Calculated properties

We ran r²SCAN on TiSi₃C₄ (space group Amm2, orthorhombic) and found that its volume is 11.0 Å³ per atom.

We ran rev-vdW-DF2 on C₂HgN₂Se₂ (space group Cmce, orthorhombic) and found that its energy of formation is 0.63 eV per atom.

We ran MACE-MPA-0 (machine-learned potential) on MnFeCoNi (space group I-4m2) and found that its elastic constant C44 is 124.3 GPa, its Poisson's ratio (Hill average) is 0.253, its longitudinal speed of sound in a polycrystal is 5.260 km/s, its transverse speed of sound in a polycrystal is 3.025 km/s and its elastic Debye temperature is 443.5 K. Experiment gives MnFeCoNi (Fm-3m) a Poisson's ratio of 0.22 (polycrystal).

We ran mBEEF on Ge₂H₄O₂SSe (space group Pc, monoclinic) (remark: doubtful: it includes the strain energy of another functional's geometry) and found that its energy of formation is -0.32 eV per atom.

When RbNaPb2Bi2 (space group P3m1) (on the lattice of RbNaPb2Sb2) is calculated with GGA-PBEsol, the calculated band gap is 0.00 eV.

When AlB2-type TaB2 (space group P6/mmm) (+3.6% uniaxial strain along [11-20], other dimensions held) is calculated with MS2, the density of states within about 0.2 eV of the Fermi level is 0.341 states/eV per atom, the mean Fermi velocity is 8.594 10⁵ m/s, the energy relative to the unstrained cell is 21.73 meV/atom and the uniaxial stress, positive in tension is 20.19 GPa.

We ran r²SCAN on Mn₂TiS₄ (manganese titanium sulfide) (space group Cm, monoclinic) ((001) biaxial strain, ε = +0.8%) and found that its density of states within about 0.2 eV of the Fermi level is 0.256 states/eV per atom, its spin polarisation near the Fermi level is 65.33 %, its largest spin moment on one atom is 4.344 μB, its energy relative to the unstrained cell is 0.559 meV/atom and its mean in-plane stress, positive in tension is 0.831 GPa.

We ran DFT-LDA on CrNi3 (space group Pmmm) (remark: doubtful) and found that its net moment is 0.00 μB per atom.

When wurtzite ZnSe (space group P63mc) is calculated with HISS, the mean electron mass is 0.15 electron masses. Measurements on ZnSe (F-43m) find an electron mass of 0.13 m_e.

We ran HSE on Ge2SSeTe2 (space group P2) and found that its calculated smallest direct gap is 1.102 eV and its median energy of the optical transitions is 4.435 eV.

We ran BEEF-vdW on Hf3C2Sb (space group P63/mmc) (+1.5% biaxial strain in the (0001) plane) and found that its density of states within about 0.4 eV of the Fermi level is 0.363 states/eV per atom, its energy relative to the unstrained cell is 6.948 meV/atom and its mean in-plane stress, positive in tension is 4.625 GPa.

We ran HSE on Ca2HfTiO6 (space group I4/m) (+2.4% uniaxial strain along [100], other dimensions held) and found that its mean distance to the nearest neighbour is 2.068 Å, its shortest distance from Ti to its first shell of neighbours is 1.936 Å and its longest distance from Ti to its first shell of neighbours is 1.977 Å.

When TaSn3Se8 (space group P-3m1) is calculated with TM, the density of states within about 0.4 eV of the Fermi level is 0.220 states/eV per atom.

We ran HSE06+D3 on C₄Cl₃CoO₄Si (space group R3, rhombohedral) and found that its calculated smallest direct gap is 5.431 eV.

When Ca2CdPBi (space group Cmc21) is calculated with GW (G₀W₀@r2SCAN), the calculated smallest direct gap is 1.102 eV.

When In₃Se₄ (indium selenide) (space group R-3m, rhombohedral) is calculated with rVV10, the lowest optical phonon at the zone centre (negative if imaginary) is 29.41 cm⁻¹.

When CsAsH (space group C2/m, monoclinic) is calculated with PET-MAD-S 1.6 (machine-learned potential), the shear modulus (Hill average) is 6.68 GPa, the Young's modulus (Hill average) is 16.72 GPa, the Poisson's ratio (Hill average) is 0.252, the longitudinal speed of sound in a polycrystal is 2.259 km/s, the transverse speed of sound in a polycrystal is 1.301 km/s and the elastic Debye temperature is 139.5 K.

We ran r²SCAN on NbAlMo6 (space group P4/mmm) (+1.5% biaxial strain in the (001) plane) and found that its strain normal to the (001) plane is -1.425 %.

We ran HSE on CsScS2 (space group P63/mmc) and found that its calculated smallest direct gap is 3.502 eV.

We ran r2SCAN+rVV10 on Ge5Te6 (space group R-3m) (-1% biaxial strain in the (0001) plane) and found that its density of states within about 0.4 eV of the Fermi level is 0.441 states/eV per atom, its energy relative to the unstrained cell is 1.219 meV/atom and its mean in-plane stress, positive in tension is -0.849 GPa.

When B19 TiAu martensite (P = 5 GPa) is calculated with PBEsol+DMFT, the largest lasting moment of a d shell in the paramagnet is 0.466 μB, the largest instantaneous moment of a d shell is 1.718 μB and the mass enhancement of the quasiparticles is 1.495.

We ran SevenNet-0 (machine-learned potential) on BaCaRu₂O₆ (barium calcium ruthenium oxide) (space group P3m1, trigonal) (remark: without LO-TO splitting) and found that its top optical phonon is 653 cm⁻¹.

When Mg4CdZnS6 (space group P2/m) (at 2 GPa) is calculated with GGA-PBEsol, the volume is 17.2 Å³ per atom.

We ran DFT-LDA on ScSiTe₃ (space group P-31m, trigonal) (remark: doubtful: the gap is so narrow that the bands may be inverted) and found that its hole mass (harmonic mean over directions) is 0.278 m_e.

We ran GGA-PBEsol on CoPdAu2Sn4 (space group C2/m) and found that its volume is 19.9 Å³ per atom.

We ran GGA-PBEsol on Ti₄GaC₂S (space group P-6m2, hexagonal) and found that its volume is 12.7 Å³ per atom.

We ran r2SCAN-L on alpha-MoB2 (space group P6/mmm) (+1.5% biaxial strain in the (11-20) plane) and found that its volume is 9.0 Å³ per atom. Experiment gives unstrained MoB2 (P6/mmm) a volume of 8.14 Å³/atom (diffraction).

When tetragonal bismuth ferrite (+2.4% [110] uniaxial strain, lateral dimensions fixed) is calculated with r2SCAN+rVV10, the calculated band gap is 1.58 eV.

When Y₂NiZnO₆ (yttrium nickel zinc oxide) (space group C2/m, monoclinic) is calculated with GGA-PBEsol, the volume is 10.6 Å³ per atom.

We ran CHGNet 0.3.0 (machine-learned potential) on Hf₁₂Te₃S (space group P1, triclinic) ((001) biaxial strain, ε = +3.6%) and found that its volume is 22.0 Å³ per atom.

We ran r²SCAN on ZnNi5 (space group R32) and found that its density of states within about 0.2 eV of the Fermi level is 1.266 states/eV per atom, its spin polarisation near the Fermi level is -71.66 %, its largest spin moment on one atom is 0.637 μB and its energy relative to the Cmmm structure is 37.73 meV/atom.

When NiVF₆ (nickel vanadium fluoride) (space group R-3, rhombohedral) is calculated with GGA-PBEsol (remark: not the ground state), the volume is 11.9 Å³ per atom.